Calculated properties

1. Zn3Mo2O9 (space group P21/m): r2SCANh computed band gap 4.24 eV
2. Rh6Zn5Ga (space group Cmmm): DFT (r2SCAN) bulk modulus 199 GPa
3. Zr6Tc5Au (space group Immm), (100) surface: DFT (r2SCAN) surface energy 2.28 J/m2
4. Dy5AuTl4 (space group P4/mmm): DFT (r2SCAN) formation energy -0.56 eV/atom
5. W2CoB2 (space group Immm), (112) facet, ISPIN = 1: DFT (r2SCAN) work function 4.97 eV
6. Mg2ZnO3 (space group P-3m1): full matrix elements in PBEsol, on HSE06's bands electron mobility from full matrix elements 190 cm²/(V s)
7. K2Zn6O7 (space group P42/mnm): hybrid DFT (HSE06) complexity factor of the electrons in HSE06 1, electron mass in HSE06, in the lightest direction 0.29 mₑ, electron mass in HSE06, in the heaviest direction 0.33 mₑ, least vertical distance from the electrons' band to the next, near its edge, in HSE06 1.55 eV, assured complexity factor of the electrons in HSE06 0.96, assured density-of-states mass of the electrons in HSE06 0.31 mₑ
8. Ba2LaSbO6 (space group R-3): DFT (r2SCAN) formation energy -2.86 eV/atom
9. AgInTeSe (space group I212121), temperature: 600, bands: hse06, carriers: electrons, doping: 19: strained cells' levels (r2SCAN, without spin-orbit coupling) electrons' deformation potential 4.5 eV
10. LaZnSn (space group P63/mmc): DFT (r2SCAN) net magnetic moment 0.00 μB/atom
11. Ca5Ge3 (space group I4/mcm): DFT (r2SCAN) width of the hyperbolic range of photon energy 0.00 eV, chroma C* 9, lightness L* 76, redness a* -8, yellowness b* -3, share of sunlight that a flat surface absorbs 57 %
12. delafossite AgScO2 (space group R-3m): hybrid DFT (HSE06) computed least direct gap 4.16 eV, computed band gap with spin-orbit coupling 3.53 eV, density 5.54 g/cm³, energy above competing phases -28 meV/atom; vs expt.: optical gap 3.8 eV (powder, diffuse reflectance)
13. SrTe3O8 (space group P42/m), (110) facet: DFT (r2SCAN) ionization energy 5.10 eV
14. Ir3Si (space group I4/mcm): DFT (r2SCAN) mean ε2 of the transitions between bands from 800 to 2500 nm 37.9, mean absorption of a small sphere in water from 700 to 1350 nm 3.2 μm² per μm³, mean absorption of a small sphere in water from 400 to 700 nm 7.4 μm² per μm³
15. YBi3Se6 (space group R-3): hybrid DFT (HSE06) computed least direct gap 1.92 eV, computed band gap with spin-orbit coupling 1.31 eV
16. V4SiN3 (space group Cmcm): DFT (r2SCAN) density 5.61 g/cm³, energy above competing phases 147 meV/atom, cohesive energy 5.74 eV/atom, states at Fermi level 0.62 per eV per atom